* monoclinic ordered In0.2Ga0.4Al0.4As (010) surface in Cm, t_film = 4.1 Å: DFT-LDA specific surface energy 0.68 J/m2
* rock-salt BrNa: HSE06@PBE calculated bandgap 5.31 eV; vs experiment: band gap = 7.5 eV (NaCl structure, approximate value)
* B2 AlRu (110) surface in Pm-3m, t_film = 4.2 Å: DFT (PBE) avg. NN distance rNN 2.578 Å, distance between the top and bottom atomic planes of the slab 2.118 Å, minimum nearest-neighbour distance 2.578 Å
* trigonal ordered AlAs0.125P0.875 in P3m1: GFN1-xTB (tight binding) isotropic shear modulus μ (Hill approximation) 36.27 GPa, aggregate Young's modulus Y (VRH) 92.58 GPa, frequency of the highest optical mode at Γ in the computed cell 384.1 1/cm, alloy formation enthalpy from the P63mc parent compounds AlAs and AlP -12.30 meV atom⁻¹, ν (Hill average) 0.276, HV (empirical estimate) 5.477 GPa
* ZrTaS2Se2 in Pm, sheet, 2 layers: r²SCAN+D3(BJ) cleavage energy 0.43 J/m2
* zinc-blende GaP in F-43m, (110) surface, 5.8 Å film: LAK ionisation energy 5.78 eV; vs experiment: ionisation energy = 6.01 eV ((110) face)
* cubic Mg3Pd in Pm-3m: DFT (PBEsol) near-Fermi-level density of states (DOS, window half-width ≈ 0.2 eV) 0.323 states/eV per atom
* tetragonal C3Hf2NZr2 in I4/mmm: DFT (PBEsol) theoretical density 9.985 g cm⁻³, avg. NN distance rNN 2.304 Å, cell parameter a 4.609 Å, cell parameter along the c axis 9.231 Å, average distance from N to its 6 nearest neighbors 2.307 Å, average distance from C to its 6 nearest neighbors 2.305 Å
* monoclinic HfN2OZr in Cm, point defect V_Hf^0 (site 1 of 3), 30-atom host supercell, chemical potentials taken from the elemental phases: DFT-LDA (remark: doubtful: it includes the strain energy of another functional's geometry) energy of formation 9.94 eV
* Mo2ReS5Se in Cm, sheet, 1 layer: optB88-vdW (remark: doubtful: it includes the strain energy of another functional's geometry) formation enthalpy -0.74 eV per atom
* hexagonal La3O6V in P-62m: LDA+U largest local spin magnetic moment μ_spin 1.776 μB
* rhombohedral C7NbSi6 in R3m, point defect P_Si (site 5 of 6), P doping level: 4.17%: DFT (PBE) near-Fermi-level density of states (DOS, window half-width ≈ 0.4 eV) 0.172 states/eV per atom
* LiPd2Sn in Fm-3m, Au substituting for Pd, 1 in 16: MACE-MPA-0 (machine-learned potential) ΔE_sub 0.61 eV
* MnFe2Co2 in Immm, (001) surface, 6.1 Å film: DFT (PBEsol) (remark: doubtful) magnetization M 1.04 μ_B/atom
* h-MgO (11-20) surface in P63/mmc, t_film = 8.7 Å: HSE06@PBE calculated bandgap 4.61 eV; vs experiment: bulk MgO (phase not stated): band gap = 7.8 eV (bulk value, approximate)
* L12 Pd3Fe in Pm-3m, (111) surface, 6.6 Å film: DFT (PBEsol) avg. NN distance rNN 2.652 Å, distance between the top and bottom atomic planes of the slab 4.412 Å, minimum nearest-neighbour distance 2.620 Å
* Na2Bi2S3Te in Cm: RPBE electron effective mass 0.23 m0
* CuPt-ordered GaP0.5As0.5 in R3m: DFT-LDA calculated minimum direct energy gap 0.997 eV; vs experiment: GaP0.5As0.5 (alloy, F-43m): smallest direct gap = 2.04 eV (polycrystal, 1e+17 carriers per cm³, 300 K, electroreflectance)
* trigonal SSeSn in P-3m1, sheet, 2L: PBE+D3(BJ) (remark: doubtful) ionisation energy 6.34 eV
* trigonal AsGa3P2 in P3m1: HSE06@PBE calculated bandgap 2.04 eV
* orthorhombic MnO4V (100) surface in Cmmm, t_film = 12.7 Å: DFT (PBE) magnetization M 0.67 μ_B/atom
* orthorhombic ordered Ga0.8Al0.2Sb (100) surface in Imm2, t_film = 8.8 Å: DFT-LDA electron affinity χ 4.09 eV
* monoclinic GeN2Zn in P21/c: r2SCAN meta-GGA ε(0) 9.7
* trigonal ordered MoSSe0.25Te0.75 in P3m1, point defect Cl_S (site 3 of 4), Cl doping level: 25%: PBE+D3(BJ) near-Fermi-level density of states (DOS, window half-width ≈ 0.4 eV) 0.297 states/eV per atom
* monoclinic Mo3Ti2 in C2/m: DFT (PBEsol) formation enthalpy -0.09 eV per atom
* zinc-blende MgSe (110) surface, t_film = 10.5 Å: DFT (PBEsol) electron affinity χ 3.54 eV
* cubic LiNaSe in F-43m: DFT (PBE) cell parameter a 6.491 Å, theoretical density 2.644 g cm⁻³, avg. NN distance rNN 2.811 Å, average distance from Na to its 4 nearest neighbors 2.811 Å
* tetragonal ordered ZnS0.8Te0.2 (100) surface in I-4m2, t_film = 7.8 Å: DFT (PBEsol) calculated bandgap 1.40 eV
* orthorhombic Co2Cu2Ni (001) surface in Immm, t_film = 12.4 Å: EAM (force field) specific surface energy 2.28 J/m2
* orthorhombic Ge3Ta5 in Fmmm, point defect In_Ge (9-fold site), sublattice concentration 1/12: DFT (PBE) near-Fermi-level density of states (DOS, window half-width ≈ 0.4 eV) 0.361 states/eV per atom
* wurtzite InP (11-20) surface in P63mc, t_film = 4.2 Å: HSE06@PBE ionisation energy 6.02 eV; vs experiment: InP (F-43m): ionisation energy = 5.85 eV
* rhombohedral I3La in R-3, sheet, 1 monolayer: PBE+D3(BJ) ionisation energy 6.79 eV